First-principles data

## Sc₂GeTe (space group R-3m)
r²SCAN results
volumetric mass density: 5.15 g/cm^3
energy relative to competing phases: 20 meV per atom
cohesive energy per atom: 4.73 eV per atom
D(EF): 0.13 per eV per atom

## Al₄CaSrO₈ (10-1) surface (space group P2₁)
r²SCAN results
surface energy σ: 1.26 J m⁻²

## AlZnON (010) surface (space group Pmc2₁)
r²SCAN results
ionisation energy: 5.72 eV

## wurtzite-derived MgGeN₂
HSE06 results
calculated direct gap Eg^dir: 4.15 eV
calculated band gap including spin-orbit coupling: 4.15 eV
experiment: MgGeN2 (Pna21): band gap = 4.28 eV (film, optical transmittance)

## CuSr₂TeO₆ (space group I4/m)
HSE06 results
calculated direct gap Eg^dir: 3.68 eV

## face-centered cubic Gd
r²SCAN results
magnetic moment per atom: 7.00 μ_B/atom
experiment: Gd (P63/mmc): saturation moment per atom = 7.63 μB (low-temperature saturation magnetization)

## paratellurite (TeO₂)
diffusion Monte Carlo on cohesion (with LDA's fixed nodes) results
DMC cohesive energy: 3.49 eV per atom
experiment: cohesive energy = 3.57 eV per atom (heats of formation)

## AlPt₆Ti (space group Fm-3m), double counting: fixed, bands: pbesol, kelvin: 600
PBEsol+DMFT at 600 K with a fixed double counting, paramagnetic results
DMFT spectral gap in the paramagnetic state: 0.0 eV
correlation-induced mass enhancement calculated with DMFT: 1.01
γ per formula unit (DMFT): 9.4 mJ/(mol K²)
DMFT persistent local moment: 0.04 Bohr magnetons
instantaneous local moment (DFT+DMFT): 1.549 Bohr magnetons

## NiCaAs₂ (space group Cmcm)
r²SCAN results
mean atomic volume: 18.7 Å3/atom

## AlSrSiN₃ (space group P2₁)
r2SCAN+rVV10 results
mean atomic volume: 12.2 Å3/atom

## TiNiKS₃ (space group P2₁/m)
r²SCAN results
bulk modulus B: 45 GPa

## diopside (MgCaSi₂O₆), (11-1) surface
r²SCAN results
surface energy σ: 1.22 J m⁻²